Simulation summary

LDA gives tetragonal hafnium ruthenium nitride Hf<sub>2</sub>Ru<sub>3</sub>N<sub>5</sub> (I4/mmm) (constrained to the Hf<sub>2</sub>Ti<sub>3</sub>N<sub>5</sub> lattice) a density of states within about 0.2 eV of the Fermi level of 0.670 states/eV per atom and a spin polarisation near the Fermi level of 3.29 %.
HSE06+D3(BJ) predicts that C23H11F5O2S2 (P-1) (at 1.5 GPa) (remark: doubtful: the cell isn't fully relaxed) has a computed band gap of 2.32 eV.
TASK gives hexagonal LiICl<sub>2</sub> (P6<sub>3</sub>/mmc) (at a pressure of 1 GPa) a median energy of the optical transitions of 8.680 eV.
r²SCAN gives a freestanding sheet of zinc chloride ZnCl<sub>2</sub> an electron affinity of 2.83 eV.
r²SCAN gives MgSiO<sub>3</sub> post-perovskite (Cmcm) (at a pressure of 3 GPa) a volume of 8.0 Å³ per atom. As measured, MgSiO3 (Pbca) at ambient pressure has a volume of 10.42 Å³/atom (diffraction).
HSE06 gives wurtzite ZnSe (P63mc) (-1.5% uniaxial strain along [11-20]) a volume of 23.0 Å³ per atom. In experiments on unstrained ZnSe (P63mc), the volume is 22.39 Å³/atom (diffraction).
r²SCAN+SOC predicts that trigonal calcium tin sulfide CaSn<sub>2</sub>S<sub>3</sub> (P-3m1) has an energy of formation of -1.06 eV per atom.
TASK gives rhombohedral F6RaSn (R-3, #148) (remark: doubtful) a hole mass (harmonic mean over directions) of 4.815 m_e.
r²SCAN+rVV10 gives orthorhombic ordered SnSe<sub>0.5</sub>Te<sub>0.5</sub> (Pmn2<sub>1</sub>) a volume of 29.9 Å³ per atom.
MACE-MPA-0 (machine-learned potential) gives tetragonal magnesium lithium titanium sulfide MgLi<sub>2</sub>TiS<sub>4</sub> (I-42m) a lowest optical phonon at the zone centre (negative if imaginary) of 106.6 cm⁻¹.
HSE06 gives trigonal magnesium cadmium mercury selenide MgCdHg<sub>2</sub>Se<sub>4</sub> (P3m1) (P3m1 chemical order, 40% hetero-pairs) a volume of 28.6 Å³ per atom.
BEEF-vdW predicts that TaMnPt2 (I4/mmm) has an energy of formation of -0.56 eV per atom.
PET-OMat-S (machine-learned potential) predicts that orthorhombic intermetallic Nb<sub>5</sub>VCoCu (Pmm2) has a bulk modulus of 167 GPa.
r²SCAN gives monoclinic intermetallic Ag<sub>7</sub>Bi<sub>3</sub> (C2/m) a density of 10.77 g/cm³, a mean distance to the nearest neighbour of 2.994 Å, a lattice constant a of 15.83 Å, a lattice constant b of 4.370 Å, a lattice constant c of 6.306 Å and a β of the conventional cell of 102.4 °.
PBEsol+SOC gives cubic ruthenium hydride RuH<sub>3</sub> (Pm-3m) a density of states within about 0.2 eV of the Fermi level of 0.344 states/eV per atom.
LDA predicts that CsSrBi (P4/nmm) (at 3 GPa) has a mean electron mass of 0.16 electron masses.